{"compound": "Mg3AlBS6", "space_group": "Pmn21", "method": "PBE0", "calculated band-gap energy [eV]": 4.37}
{"compound": "GeBi2Te4", "space_group": "R-3m", "system": "two-dimensional crystal, 1 layer", "method": "HSEsol", "calculated band-gap energy [eV]": 1.35, "lab value": "bulk GeBi2Te4 (R-3m): band gap 0.18 eV"}
{"compound": "chalcopyrite LiGaTe2", "space_group": "I-42d", "system": "(110) surface, 9.1 Å film", "method": "HSEsol", "calculated band-gap energy [eV]": 2.55, "lab value": "bulk LiGaTe2 (chalcopyrite, I-42d): band gap 2.41 eV (single crystal, 298 K)"}
{"compound": "IrRu", "space_group": "P4/mmm", "method": "r2SCAN+rVV10", "calculated band-gap energy [eV]": 0.00}
{"compound": "Cs2HF", "space_group": "R-3m", "system": "(11-20) surface, 4.3 Å film", "method": "PBEsol", "calculated band-gap energy [eV]": 2.50}
{"compound": "Ta2WMo3C3N3", "space_group": "P31m", "method": "PBEsol", "calculated band-gap energy [eV]": 0.00}
{"compound": "ZnCdCl4", "space_group": "C2/m", "system": "two-dimensional crystal, 1 layer", "method": "LDA", "calculated band-gap energy [eV]": 3.83}
{"compound": "Y2ScInN4", "space_group": "I-4m2", "system": "(100) surface, 7.2 Å film", "method": "PBE0+D3(BJ)", "calculated band-gap energy [eV]": 2.65}
{"compound": "GaInSe2", "space_group": "P-3m1", "system": "two-dimensional crystal, 2 layers", "method": "HSE06@PBE", "calculated band-gap energy [eV]": 1.68}
{"compound": "corundum-type In2O3", "space_group": "R-3c", "system": "(0001) surface plane, 9.7 Å film", "method": "HSE06@PBE", "calculated band-gap energy [eV]": 2.81, "lab value": "bulk In2O3 (corundum (α), R-3c): optical gap 3.7 eV"}
{"compound": "SrCa5", "space_group": "C2/m", "system": "(100) surface, 6.5 Å film", "method": "r2SCAN", "calculated band-gap energy [eV]": 0.00}
{"compound": "ZnMgO2", "space_group": "P3m1", "system": "(11-20) surface plane, 8.2 Å film", "method": "HSE06@PBE", "calculated band-gap energy [eV]": 3.79, "lab value": "ZnMgO2 (alloy, P63mc): band gap 4.5 eV (film)"}
{"compound": "Si6C5Sn", "space_group": "Pmm2", "method": "LDA", "calculated band-gap energy [eV]": 0.00}
{"compound": "NbTa3Li4O12", "space_group": "R3", "method": "HSE06", "calculated band-gap energy [eV]": 5.09, "lab value": "LiNb0.25Ta0.75O3 (alloy, R3c): band gap 4.18 eV (diffuse reflectance)"}
{"compound": "SiGeO4", "space_group": "P2_1", "method": "PBE", "calculated band-gap energy [eV]": 4.33}
{"compound": "Sn2S3Se", "space_group": "Pmc21", "system": "sheet, 2 layers", "method": "PBE+D3(BJ)", "calculated band-gap energy [eV]": 0.94}
{"compound": "β-NaS", "method": "PBEsol", "calculated band-gap energy [eV]": 1.18}
{"compound": "KRbCl2", "space_group": "P4/mmm", "system": "(1 1 0) surface plane, 9.8 Å film", "method": "HSE06@PBE", "calculated band-gap energy [eV]": 5.98}
{"compound": "Pt2NiCo", "space_group": "I4/mmm", "method": "PBEsol", "calculated band-gap energy [eV]": 0.00}
{"compound": "OsSb2", "space_group": "Pnnm", "system": "(1 0 0) surface plane, 11.9 Å film", "method": "LDA", "calculated band-gap energy [eV]": 0.00, "lab value": "bulk OsSb2 (Pnnm): band gap 0.2 eV"}
{"compound": "Ba3Rb", "space_group": "P6_3/mmc", "method": "RPBE", "calculated band-gap energy [eV]": 0.00}
{"compound": "Sn3Li4GeN4O4", "space_group": "P1", "method": "PBEsol", "calculated band-gap energy [eV]": 1.84}
{"compound": "MoSeS", "space_group": "Pm", "system": "two-dimensional crystal, 2 layers", "method": "PBEsol", "calculated band-gap energy [eV]": 1.04, "lab value": "MoSeS (P3m1): optical gap 1.68 eV (film, 1 layer, photoluminescence)"}
{"compound": "TaVC2", "space_group": "R-3m", "system": "(10-10) surface plane, 5.3 Å film", "method": "PBE", "calculated band-gap energy [eV]": 0.00}